Computed values

- TaWPt6 (P-6m2): DFT (r2SCAN) theoretical band gap 0.00 eV
- SbAs3O4F4 (P1): SevenNet-0+D3(BJ) (machine-learned potential) lowest optical phonon at the zone centre (negative if imaginary) 34.44 cm⁻¹
- Mo6AlSn (Pm-3): PET-OMAD-S (machine-learned potential) bulk modulus 226 GPa
- Y6SnSiC2 (Fm-3m): vdW-DF3-opt1 volume 22.1 Å³/atom
- SrCo2O3 (Cmmm): CHGNet 0.3.0 (machine-learned potential) (remark: doubtful: it relaxed to a cell whose proportions differ from the given one's by over 8%) bulk modulus 57 GPa
- LaSc3InN5 (Imm2), at the lattice parameters of YSc3InN5: hybrid DFT (HSE06) theoretical smallest direct gap 1.055 eV
- KAuS2 (P4/mbm): DFT-PBEsol bulk modulus 27 GPa
- Bi2GeO5 (Cmc21), +1.5% biaxial strain in the (100) plane, other dimensions held: DFT (r2SCAN) mean distance to the nearest neighbour 1.952 Å, shortest distance from Ge to its first shell of neighbours 1.734 Å, longest distance from Ge to its first shell of neighbours 1.797 Å
- CaMgGe2Al (I-4m2): MACE-MPA-0 (machine-learned potential) formation energy -0.36 eV/atom
- CsS (Immm): hybrid DFT (HSE06) density 3.157 g/cm³, mean distance to the nearest neighbour 2.798 Å, lattice constant a 5.237 Å, lattice constant b 7.353 Å, lattice constant c 9.013 Å, mean distance from the Cs site to its 6 nearest neighbours 3.527 Å [measured: density 3.83 g/cm³, a = 5.232, b = 6.992, c = 9.615 Å (diffraction, on the paper's own axes)]
- HfSn2GeO8 (C2/m): DFT-PBEsol transverse speed of sound in a polycrystal 3.655 km/s, elastic Debye temperature 537.6 K
- MgZnS2 (I-42d), +2% axial strain in the [110] direction: DFT-PBEsol (remark: without LO-TO splitting) highest zone-center phonon 346 cm-1
- PdCuZn (I4mm), at the lattice parameters of PdAuZn: hybrid DFT (HSE06) lowest optical phonon at the zone centre (negative if imaginary) 115.3 cm⁻¹
- K3NaTe4O10 (Pm): SG4 mean electronic relative permittivity 3.050, long-wavelength refractive index (mean over directions) 1.746
- MgAg2SnTe4 (I-4): DFT (r2SCAN) volume 33.6 Å³/atom
- Mg4STe3 (Pmm2): DD-RSH-CAM theoretical band gap 3.23 eV